- SnZnPt (space group F$\bar{4}$3m): LDA volume 18.8 Å³/atom
- Tl$_9$Ca$_2$N (space group P$\bar{3}$m1): r2SCAN+rVV10 highest plasma frequency of any direction 5.18 eV, difference between the highest and the lowest plasma frequency 3.72 eV
- Ta$_2$KCsS$_6$ (space group P1), element: K: a learned potential, harmonic, on a structure that the potential relaxed and DFT didn't lowest optical phonon at Γ (negative if imaginary) by a learned potential 27 cm⁻¹, highest phonon at Γ without the LO shift by a learned potential 449 cm⁻¹, lowest phonon among the waves that double the cell (negative if imaginary) by a learned potential 15 cm⁻¹, most imaginary phonon (negative, or 0 if there is none) by a learned potential 0 cm⁻¹, top of the phonon spectrum by a learned potential 453 cm⁻¹, mean phonon frequency by a learned potential 183 cm⁻¹
- HgBaAs (space group P$\bar{6}$m2): LDA formation energy -0.71 eV/atom
- Rb$_2$GeO$_3$ (space group Cmc2$_1$): r2SCAN volume 20.1 Å³/atom; vs observed: Rb2GeO3 (P21/c): volume = 19.72 Å³/atom (diffraction)
- SnCs$_2$Te$_5$ (space group I4/mcm): r2SCAN density 5.12 g/cm³, energy above competing phases 1 meV/atom, cohesive energy 2.68 eV/atom
- K$_2$NbO$_4$H (space group Pc): r2SCAN electronic permittivity 3.43, lowest optical vibration at Γ 30 cm⁻¹, highest vibration at Γ, with the longitudinal shift 3831 cm⁻¹, mean frequency of the polar vibrations 187 cm⁻¹
- HfTe4Cl6 (space group P-1): HSE06 calculated band gap 1.55 eV
- Ti$_{12}$Hg$_7$Sr$_5$O$_{36}$ (space group Immm): an independent-particle absorption spectrum (r2SCAN, shifted to HSE06's gap) birefringence at 589 nm 0.038, refractive index at 589 nm 2.59, calculated height of the onset of absorption above the band gap 0.14 eV
- GaAcBaSi$_3$ (space group P3m1): r2SCAN formation energy -0.56 eV/atom
- Ba4Hf3PoO12 (space group I4/m): HSE06 calculated band gap 3.90 eV
- Sc2WO6 (space group P21212): DD-r2SCANH with spin-orbit coupling excess of the least direct gap over the band gap by DD-r2SCANH 0.04 eV
- magnesium metagermanate (space group R32): r2SCAN density 5.02 g/cm³, cohesive energy 5.10 eV/atom; vs observed: MgGeO3 (ilmenite, R-3): density = 4.97 g/cm³
- PdCs$_2$Se$_2$ (space group Ibam): r2SCAN+rVV10 formation energy -0.86 eV/atom
- CaAl2P2 (space group R-3m): an independent-particle absorption spectrum (r2SCAN, shifted to HSE06's gap) electronic permittivity by independent particles 8.75, long-wave birefringence by independent particles 0.113, long-wave refractive index by independent particles 2.96, spread of the onset of absorption between polarisations 0.04 eV, calculated height of the onset of absorption above the band gap 1.57 eV
- SnRa$_2$Cs$_2$Te (space group P2$_1$/m): HSE06 calculated least direct gap 0.44 eV
- NaOH (space group Cmc21): PBEsol least principal strain coefficient in a field along the polar axis -13.7 pC/N, largest coupling of a shear thickness vibration 6.9 %, largest transverse coefficient e31,f of a clamped film 0.75 C/m², largest harvesting figure e31,f²/ε 4.9 GPa
- MgTl$_2$I$_2$Cl$_2$ (space group I4/mmm): r2SCAN+rVV10 volume 31.0 Å³/atom
- SrBr2O4 (space group Fddd): r2SCAN (remark: without LO-TO splitting) highest zone-center phonon frequency 716 cm-1
- HfZrSi2 (space group Amm2): PBEsol resistivity at 300 K of a square wire 8 nm wide 33.0 μΩ cm
- Cu$_2$Ac$_3$Se$_2$ (space group R$\bar{3}$m): r2SCAN formation energy -1.30 eV/atom
- Ga$_4$Ag (space group P4/mmm): r2SCAN+rVV10 formation energy 0.12 eV/atom
- Al$_2$BaTe$_4$ (space group I422), temperature: 300, carriers: electrons, doping: 19: r2SCAN's bands with HSE06's correction to the gap (with spin-orbit coupling) calculated band gap with spin-orbit coupling 2.02 eV
- PtCsBr$_3$ (space group C2/m): r2SCAN+rVV10 density 5.36 g/cm³, energy above competing phases 121 meV/atom, cohesive energy 3.26 eV/atom
- RaBa3Nb4O14 (space group P21): r2SCAN volume 15.3 Å³/atom
- Th$_3$C$_5$ (space group C2): r2SCAN+rVV10 formation energy -0.39 eV/atom
- KLi3Se2 (space group Pmn21): r2SCAN+rVV10 volume 21.2 Å³/atom
- ZnRh$_2$H$_2$ (space group I4/mmm): r2SCAN net magnetic moment 0.00 μB/atom
- Tl5Se2Cl (space group P4/ncc): r2SCAN+rVV10 mean mass of the heavier carrier 0.40 mₑ
- rubidium hydroxide (space group P4/nmm): r2SCAN net magnetic moment 0.00 μB/atom
- BaMg2Sb2 (space group P-3m1): r2SCAN+rVV10 lattice thermal conductivity in its worst direction at 300 K by the Boltzmann equation in r2SCAN 7.01 W/(m K), share of the lattice thermal conductivity that is tunnelling between modes at 300 K by the Boltzmann equation in r2SCAN 1 %, mean width of the phonons, as a share of their frequency, at 300 K by the Boltzmann equation in r2SCAN 0.8 %, ratio of the best direction's lattice thermal conductivity to the worst's at 300 K by the Boltzmann equation in r2SCAN 1.10, free path beyond which half of the heat is carried at 300 K by the Boltzmann equation in r2SCAN 48.8 nm, mean lattice thermal conductivity with one isotope of each element at 300 K by the Boltzmann equation in r2SCAN 7.61 W/(m K)
- NbSeS2 (space group P-1): G0W0 with spin-orbit coupling calculated band gap 0.99 eV